Simulation summary

When Ag2ZnGeS2Se2 (Fmm2) (on the lattice of Ag2CdGeS2Se2) is calculated with GW (G₀W₀@r2SCAN), the calculated E_gap is 0.9 eV. Measurements on Ca3SiO (Pnma) at ambient pressure find a band gap of 0.87 eV (powder, diffuse reflectance). We ran evGW0@r2SCAN on orthorhombic inverse perovskite Ca3SiO (Pnma) (at 4.5 GPa) and found that its calculated E_gap is 0.8 eV. When Sr3Ag2Zn2Sb4 (P-3m1) (+4.5% shear strain between [1-100] and [0001]) is calculated with HSE06 hybrid DFT, the calculated E_gap is 0.0 eV. When Cu2HgSiS2TeSe (P1) (-1.5% biaxial strain in the (001) plane) is calculated with r2SCANh, the calculated E_gap is 1.2 eV. We ran r2SCAN meta-GGA on LaBiIn2O6 (Pmn21) (-0.5% biaxial strain in the (010) plane) and found that its calculated E_gap is 3.4 eV. We ran HSEsol on Ba2HfOS3 (Immm) and found that its calculated E_gap is 2.5 eV. When BiCuHf2N4 (Cmcm) is calculated with HSE06 hybrid DFT, the calculated E_gap is 0.8 eV. When Hf2CAs (P63/mmc) is calculated with HISS, the calculated E_gap is 0.0 eV.